DFT results

r²SCAN+U+rVV10 gives inverse spinel copper(II) gallate in Imma, no. 74 a bulk modulus B of 207 GPa.
HSE06 predicts that monoclinic AlGaO3 in C2/m, no. 12 has a net magnetic moment μ of 0.00 μB/atom.
r²SCAN+rVV10 gives Ta2CSeS in P63mc a sliding barrier ΔE_slide of 1.90 meV Å⁻² and an interlayer sliding barrier (at the harder gap if there are two) of 1.90 meV Å⁻².
r2SCAN gives IrOsNbMg(210) surface in F-43m, no. 216 a surface energy γ of 2.92 J/m2.
r2SCAN predicts that RuCu7Bi7SrO8Se8 in Pm, no. 6 (remark: the magnetic order is undecided) has a site magnetic moment (max.) of 2.12 μ_B and a spontaneous magnetization of 0.08 T.
r2SCAN predicts that CsSr2Ni2Ir4Ge2Si2As2 in I4/mmm has a modulus of rigidity (G) of 49 GPa and a Young's modulus (Y) of 120 GPa.
r2SCAN gives Heusler ZnNi2Ge a modulus of rigidity (G) of 43 GPa and a Young's modulus (Y) of 119 GPa.
r2SCAN predicts that TaCuS3 in Pnma, no. 62 has a volume of 19.9 A^3/atom. In experiments on it, the volume is 19.80 Å³/atom (diffraction).